crystal; symmetry; system; theory; remark; result; observed
dysprosium pyrogermanate (Dy2Ge2O7); P21/c, No. 14; -; r²SCAN; -; incompressibility 123 GPa; -
TiSb2O6; P3, No. 143; -; r2SCAN+rVV10; -; "vertical energy spacing from the valence band edge to the next band below 1.92 eV; smallest splitting between the lowest and next conduction bands near the conduction band minimum 0.72 eV; closest approach in energy of the top valence band to the next lower band around the VBM 1.82 eV"; -
Yb2BeSi2O7; P-421m, No. 113; -; r²SCAN; -; formation enthalpy -3.2 eV atom⁻¹; -
MoFeGa6; Pmn21; -; r²SCAN; -; net magnetic moment μ 0.0 Bohr magnetons per atom; -
Nb2Se9; P-1; -; DD-r2SCANH with spin-orbit coupling; -; computed energy gap 1.6 eV; -
SrPtBi intermetallic; Pnma, No. 62; -; linear response in r2SCAN; -; electron-phonon mass enhancement parameter λ at the r2SCAN level 0.46; -
cesium cadmium gold selenide (CsCdAuSe2); Cmme, No. 67; -; r2SCAN+rVV10; -; V/N 30 Å3/atom; -
elpasolite Cs2KScCl6; Fm-3m; -; r2SCAN+rVV10; -; V/N 32 Å3/atom; -
LiMgAu2 intermetallic; Fm-3m, No. 225; -; r²SCAN; -; "ρ_calc 10.85 g/cc; decomposition energy ΔEd (compound minus competing phases) -6 meV/atom; E_coh 3.11 eV atom⁻¹; Fermi-level density of states 0.26 per eV per atom"; -
osmium boride (Os2B3); Cmcm, No. 63; -; time-dependent LDA; -; main EELS peak energy (TDDFT) 30.0 eV; -
SbB2H6Br3; Cm; -; r2SCAN+rVV10; -; formation enthalpy -0.2 eV atom⁻¹; -
lithium nickel silicide (Li2Ni3Si4); P-3m1, No. 164; -; r2SCAN, from the optical spectrum; -; plasma frequency ωp of the free electrons 5.47 eV; -
CdZn(CO3)2; P-1, No. 2; -; r²SCAN; -; formation enthalpy -1.5 eV atom⁻¹; -
Al3AsO6; P-3, No. 147; -; r2SCAN+D4; -; net magnetic moment μ 0.0 Bohr magnetons per atom; -
magnesium titanium sulfide (Mg2TiS4); Cmmm, No. 65; -; r²SCAN; -; "computed Kane parameter Ep for the transition across the lowest direct bandgap 0.74 eV; computed absorption onset relative to the band gap 0.04 eV"; -
wurtzite copper hydride; -; -; Boltzmann transport at a constant relaxation time (r2SCAN's bands fitted to HSE06's, with spin-orbit coupling); -; "n-type PF_max (600 K, τ = 10 fs) 25.5 μW/(cm K²); maximum n-type power factor along the best axis at 600 K (τ = 10 fs) 63.1 μW/(cm K²); p-type PF_max (600 K, τ = 10 fs) 63.2 μW/(cm K²); maximum p-type power factor along the best axis at 600 K (τ = 10 fs) 86.9 μW/(cm K²); electron m*_cond at n = 10²⁰ cm⁻³ and 600 K 0.37 mₑ; thermopower at 600 K for electron doping of 10²⁰ cm⁻³ within the constant scattering time approximation -178 uV/K"; -
lead zirconate (PbZrO3); Pnma, No. 62; -; G0W0 with spin-orbit coupling; -; computed energy gap 3.7 eV; -
thallium niobium vanadium oxide (TlNbV2O8); Pc, No. 7; -; HSE06; -; computed energy gap 3.5 eV; -
indium tantalum fluoride (In9Ta4F24); P-1, No. 2; ISPIN = 1; r2SCAN+rVV10; -; V/N 17 Å3/atom; -
LaTeI; Pmmn, No. 59; -; r²SCAN; -; net magnetic moment μ 0.0 Bohr magnetons per atom; -
PdPtGe2Se2; P21; -; a learned potential, harmonic, on a structure that the potential relaxed and DFT didn't; -; "MLIP-predicted lowest ω_opt(Γ) (< 0 if imaginary) 97 cm^-1; ML-potential frequency of the top Gamma-point phonon excluding the LO shift 254 cm^-1; lowest phonon frequency at cell-doubling wavevectors from a machine-learning potential (negative if imaginary) 62 cm^-1; largest imaginary phonon frequency from a machine-learning potential (given as negative, 0 if none) 0 cm^-1; MLIP maximum phonon frequency 262 cm^-1; ⟨ωph⟩ (ML potential) 183 cm^-1"; -
PrTiO2N; P212121, No. 19; -; r2SCAN+rVV10; without LO-TO splitting; maximum zone-center phonon frequency (no LO-TO splitting) 875 cm^-1; -
calcium gallium tin nitride (CaGaSnN3); R3m, No. 160; -; r²SCAN; -; "effective hole mass mh* along the direction of largest mass 2.41 mₑ; vertical energy spacing from the valence band edge to the next band below 0.30 eV; smallest vertical energy difference between the electron band and the next band near the CB edge 1.72 eV; closest approach in energy of the top valence band to the next lower band around the VBM 0.00 eV; magnitude of the exchange splitting of the conduction band edge 0.00 eV; depth of the highest opposite-spin valence state below the valence band maximum 0.00 eV"; -
ordered Hf0.5Zr0.5Se3; Pm, No. 6; -; a calculation of effective masses (r2SCAN on HSE06+D3's structure, without spin-orbit coupling); -; "hole effective mass in the lightest direction 0.20 mₑ; effective hole mass mh* along the direction of largest mass 2.93 mₑ; vertical energy spacing from the valence band edge to the next band below 0.35 eV; smallest splitting between the lowest and next conduction bands near the conduction band minimum 0.22 eV; closest approach in energy of the top valence band to the next lower band around the VBM 0.14 eV; magnitude of the exchange splitting of the conduction band edge 0.00 eV"; -
CsWO3F; Cm, No. 8; -; at 0 K, r2SCAN; -; "max. clamped EO coefficient rij 38.14 pm/V; clamped Pockels figure of merit n³r maximised over direction 295.8 pm/V; maximum clamped EO figure of merit n³r/εr (εr in the field direction) 16.65 pm/V"; -
NaBaBiF6; P3; -; at 0 K, r2SCAN; -; "max. clamped EO coefficient rij 8.40 pm/V; clamped Pockels figure of merit n³r maximised over direction 36.1 pm/V; maximum clamped EO figure of merit n³r/εr (εr in the field direction) 2.66 pm/V"; -
NaH; F-43m; -; HSE06; -; computed minimum direct band gap 5.40 eV; -
niobium iron antimonide (NbFeSb); F-43m, No. 216; -; PBEsol, quasi-harmonic to first order; -; "PBEsol coefficient of linear thermal expansion (CLTE) at 300 K, averaged over the three axes 6.7 10⁻⁶/K; mean linear CTE (300–1000 K, PBEsol) 7.1 10⁻⁶/K; Grüneisen γ (PBEsol, 300 K) 1.63"; linear thermal expansion coefficient 8 10⁻⁶/K (powder, 300 to 1073 K, high-temperature XRD in He)
ordered Hg0.5Cd0.5S; C2/c, No. 15; -; r²SCAN; -; optical permittivity ε_opt 6.89; -
TiOF2; P4mm; -; rev-vdW-DF2; -; ρ_calc 2.92 g/cc; TiOF2 (cubic, Pm-3m): density 3.09 g/cm³ (X-ray diffraction)
cesium titanium oxide (Cs2Ti6O13); C2/m, No. 12; -; HSE06; -; computed energy gap 4.2 eV; -
HfTaB4; P6/mmm; -; r2SCAN, from the optical spectrum; -; plasma frequency ωp of the free electrons 7.43 eV; -